First-principles data

[LDA] SnIn2Te4, two-dimensional crystal: work function = 5.2 eV
[GFN1-xTB (tight binding)] WSSe (#164), [11-20] axis strained uniaxially by +1.5%: energy relative to the unstrained cell = 2.252 meV/atom, uniaxial stress, positive in tension = 2.623 GPa
[GGA-PBE] tantalum(V) oxide (#139), at a pressure of 10 GPa: theoretical band gap = 1.9 eV; vs observed: Ta2O5 (phase not stated) at ambient pressure: band gap = 4.2 eV (300 K)
[r²SCAN] wurtzite AlN (P63mc), +1% biaxial strain in the (0001) plane: lattice constant a = 3.138 Å, lattice constant c = 4.951 Å, density = 3.225 g/cm³, mean distance to the nearest neighbour = 1.900 Å, shortest distance from N to its first shell of neighbours = 1.900 Å, longest distance from N to its first shell of neighbours = 1.903 Å; vs observed: unstrained AlN (hexagonal, P63mc): density = 3.26 g/cm³ (theoretical); unstrained AlN (wurtzite, P63mc): a = 3.111, c = 4.978 Å (bulk macrocrystals)
[LDA] B2 TiRu (Pm-3m): volume = 14 Å³/atom; vs observed: volume = 14.47 Å³/atom (diffraction)
[r²SCAN] spinel Y2CdS4 (#227) (remark: without LO-TO splitting): top optical phonon = 335 cm-1
[PET-OMAD-S+D3(BJ) (machine-learned potential)] In3AlP4 (#25), lattice fixed to that of In3AlAs4: bulk modulus = 45 GPa
[PET-OMAD-S (machine-learned potential)] TaNb3As2P2 (#8): volume = 16 Å³/atom
[HSE06] cadmium(II) bromide, two-dimensional crystal, ε_biax = +1.5% in plane: theoretical band gap = 4.2 eV
[r²SCAN] Cu3Au-type PaIr3, biaxially strained by +2.4% in the (001) plane: density of states within about 0.2 eV of the Fermi level = 0.469 states/eV per atom, mean Fermi velocity = 6.275 10⁵ m/s, energy relative to the unstrained cell = 25.71 meV/atom, mean in-plane stress, positive in tension = 9.846 GPa
[LDA] Hf3TiO8 (Pmm2): volume = 10 Å³/atom
[GGA-PBE] cubic perovskite lead metastannate, starting from the Pm-3m structure (remark: doubtful): theoretical band gap = 1.0 eV; vs observed: PbSnO3 (Fd-3m): band gap = 2.8 eV (powder, UV-vis diffuse reflectance)
[LDA] KFeHf2O6 (#38): largest spin moment on one atom = 3.801 μB
[vdW-DF-cx] MgSn3Zn2O6 (#156) (remark: doubtful): hole mass (harmonic mean over directions) = 1.292 m_e
[GGA-PBEsol] In2TeS (#69), biaxially strained by -0.8% in the (001) plane: energy relative to the unstrained cell = 1.045 meV/atom, mean in-plane stress, positive in tension = -0.555 GPa
[GGA-PBEsol] Hf2ZrVO8 (#65): volume = 12 Å³/atom
[PBE+U] Cs2AgFe3F12 (#12): net moment = 0.3 μB/atom
[PBEsol+D3] SiGe3O8 (#71), biaxially strained by -2% in the (001) plane: hole mass (harmonic mean over directions) = 1.274 m_e, energy relative to the unstrained cell = 16.89 meV/atom, mean in-plane stress, positive in tension = -15.60 GPa
[r²SCAN] GaAl2Sb3 (#119): volume = 29 Å³/atom
[r²SCAN] V2Mo4InO17 (#164): net moment = 0.0 μB/atom
[r²SCAN] Pb3Ge5 (#6): energy of formation = 0.2 eV/atom
[GGA-PBEsol] orthorhombic perovskite rubidium niobate: volume = 13 Å³/atom; vs observed: volume = 13.63 Å³/atom (300 K, diffraction)
[GGA-PBEsol] Au5Sn (#155), biaxially strained by +1.5% in the (0001) plane: theoretical band gap = 0.0 eV; vs observed: unstrained Au5Sn (R32): band gap = 0 eV (a metal, no gap)
[rSCAN] SnGeSi2O8 (#44): mean electron mass = 0.33 m_e
[AM05] HfTiVN3 (P3m1): volume = 10 Å³/atom
[MACE-MPA-0 (machine-learned potential)] MnFeCo3Ni3 (#99): elastic constant C44 = 122.1 GPa
[GGA-PBE] TaSiCSn (#156): volume = 17 Å³/atom
[optB88-vdW] MoSnS4 (#187): energy of formation = -0.6 eV/atom
[LDA] indium monotelluride (#160) (remark: without LO-TO splitting): top optical phonon = 208 cm-1
[PBE+D3] KNaH2Te2 (#6), uniaxial ε_[010] = +3.6%, ε_⊥ = 0: mean electron mass = 0.31 m_e
[revPBE] InGa5N6 (#8): mean electron mass = 0.15 m_e
[PET-OMat-S (machine-learned potential)] KLaSTe (R3m): energy of formation = -1.7 eV/atom